Simulation summary

BeHfTe (Cmcm, No. 63) by optB86b-vdW => average volume per atom 19.8 Å³ per atom
PdSbSe (P213) by DFT (LDA) => average volume per atom 20.5 Å³ per atom; vs expt.: volume 21.08 Å³/atom (diffraction)